Within r2SCAN, SrCu2O3 [Cmmm] (+3.6% shear strain between [001] and [010]) is found to have a calculated electronic band gap of 0.0 eV.
Within PBEsol, Nb8V [I4/mmm] (-1.6% uniaxial strain along [001]) is found to have an electronic DOS in a window of about ±0.2 eV centered on the Fermi energy of 1.450 states/eV per atom, an E(ε) − E(0) of 2.493 meV/atom and a uniaxial tensile stress (negative in compression) of -2.824 GPa.
Within HSE06, Fe2Mn [P-3m1] is found to have a calculated electronic band gap of 0.0 eV.
Within rSCAN, monoclinic Pt$_2$Se$_6$Ti [C2/m, #12] (remark: doubtful: it includes the strain energy of another functional's geometry) is found to have a ΔH$_f$ of -0.7 eV/atom.
L12 Pd$_3$Sn was studied in r2SCAN, where its V/N equals 16 A^3/atom. Measurements on it find a volume of 15.71 Å³/atom (diffraction).
orthorhombic CrIr$_3$Rh$_2$ [Amm2, #38] was studied in MACE-MPA-0 (machine-learned potential), where its softest optical mode frequency at q = 0 (negative if unstable) equals 88.07 cm^-1.
Within GFN1-xTB (tight binding), tetragonal AlB$_4$N$_5$ [I-4, #82] is found to have an aggregate shear-wave velocity V$_S$ of 8.021 km/s and an elastic Debye temperature θ$_D$ of 1387 K.
Al2Cu [P-3m1] was studied in HSE06, where its calculated electronic band gap equals 0.0 eV. Measurements on Al2Cu (Al2Cu type, I4/mcm) find a band gap of 0 eV (a metal, no gap).
hexagonal Co$_3$Re [P6$_3$/mmc, #194] (same cell size and shape as ReIr$_3$) was studied in MS1, where its spin polarization near E$_F$ equals 0.05 % and its maximum local spin moment equals 1.766 μB.
monoclinic IrMn$_3$RhSe$_8$ [Cm, #8] (at 1 gigapascals) was studied in MACE-MPA-0 (machine-learned potential) (remark: not the ground state), where its V/N equals 22 A^3/atom.
Within r2SCAN, tetragonal B$_7$N$_2$P$_5$ [I-4m2, #119] is found to have an electron effective mass of 0.32 m_e.
tetragonal FK$_3$O$_4$Se [I4/mcm, #140] (under +0.75% shear between [100] and [001]) was studied in r2SCAN, where its calculated smallest valence-to-conduction band gap at the same k-point equals 4.950 eV.
trigonal Cl$_6$NaTi$_2$ [P-31m, #162] was studied in TASK, where its maximum local spin moment equals 1.335 μB.
MoSnSSe3 [Cm] was studied in rev-vdW-DF2, where its electronic DOS in a window of about ±0.2 eV centered on the Fermi energy equals 0.454 states/eV per atom.
Within PBEsol, trigonal C$_5$Nb$_2$Si$_2$Zr [P3m1, #156] (P3m1 configuration, 10% heteroatomic pairs) is found to have an electronic DOS in a window of about ±0.4 eV centered on the Fermi energy of 0.323 states/eV per atom and a total energy minus that of the P3m1 configuration in which 20% of pairs are unlike of 1.845 meV/atom.
cubic H$_6$Mg$_2$Ru [Fm-3m, #225] was studied in HSE06, where its electron effective mass equals 0.69 m_e.
AlB2-type NbB2 [P6/mmm] was studied in PET-OMat-S (machine-learned potential), where its V/N equals 9 A^3/atom.
A sheet of Bi$_4$GeSe$_8$Sn was studied in BLYP+D3(BJ) (remark: doubtful), where its VBM depth below vacuum equals 5.4 eV.
MgMoN2 [P63/mmc] was studied in LDA, where its V/N equals 9 A^3/atom. In the lab, MgMoN2 (P63/mmc) shows a volume of 9.68 Å³/atom (298 K, diffraction).
orthorhombic Co$_2$Fe$_3$MnPd$_4$ [Pmm2, #25] was studied in PET-OMat-S (machine-learned potential), where its K$_0$ equals 155 GPa.
C8H8BrNO2 [P21] (at 4 GPa) was studied in DD-RSH-CAM, where its calculated electronic band gap equals 4.6 eV.
Within PET-MAD-S 1.6 (machine-learned potential), tetragonal AlPt$_6$Ti [P4/mmm, #123] (remark: without LO-TO splitting) is found to have a top zone-centre optical mode of 268 cm^-1.
tetragonal Ba$_2$CdF$_6$ [I4/mmm, #139] was studied in HSEsol, where its calculated electronic band gap equals 5.9 eV.
tetragonal Al$_2$As$_3$In$_4$Sb$_3$ [P-4m2, #115] was studied in TASK (remark: doubtful), where its optical extinction coefficient at a wavelength of 589 nm equals 0.380.
Within r2SCAN, trigonal AsIrO$_6$Rb [P312, #149] is found to have a unit cell dimension a of 5.044 angstrom, a unit-cell parameter c of 6.383 angstrom, a ρ$_{calc}$ of 5.298 g/cc and a mean distance to the closest neighbouring atom of 1.974 angstrom.
Within MS-B86bl, tetragonal BaFeHO$_2$ [P4/mmm, #123] (up-up-down spin configuration) (remark: doubtful) is found to have an energy difference E − E(ferromagnetic start) of -72.75 meV per Fe atom.
tetragonal Cu$_3$Pt$_4$Sn [I4/mmm, #139] was studied in MACE-MPA-0 (machine-learned potential), where its softest optical mode frequency at q = 0 (negative if unstable) equals 68.89 cm^-1.
Within PET-OMat-S (machine-learned potential), orthorhombic Pb$_6$SSe$_6$Sn$_2$Te [Imm2, #44] is found to have a ΔH$_f$ of -0.5 eV/atom.
Within MVS, tetragonal Mo$_3$Nb$_2$Ta [I4/mmm, #139] is found to have an electronic DOS in a window of about ±0.4 eV centered on the Fermi energy of 0.713 states/eV per atom.
Within SevenNet-l3i5 (machine-learned potential), HfNi6Sb [P4/mmm] is found to have a V/N of 13 A^3/atom.
monoclinic C$_{10}$H$_4$F$_3$NO$_2$S [P2$_1$/c, #14] was studied in TASK, where its calculated smallest valence-to-conduction band gap at the same k-point equals 3.426 eV.
tetragonal BaGeLi$_4$Si$_2$ [P4/mmm, #123] was studied in SevenNet-0 (machine-learned potential) (remark: doubtful: it relaxed to a cell whose proportions differ from the given one's by over 8%), where its ΔH$_f$ equals -0.3 eV/atom.